Calculated properties

With DFT-r2SCAN, we obtain for orthorhombic Nb₂Sn (Cmcm, #63) a theoretical density of 8.83 g/cc, an energy relative to the most stable decomposition products of 33 meV per atom, an E_coh of 5.52 eV atom⁻¹ and a DOS at E_F of 0.58 per eV per atom. Measurements on Cu2Sb (P4/nmm) find a formation enthalpy of -12 kJ/mol (thermochemical compilation). With DFT-r2SCAN, we obtain for cuprostibite (Cu₂Sb) a ΔE_f of 0.0 eV atom⁻¹.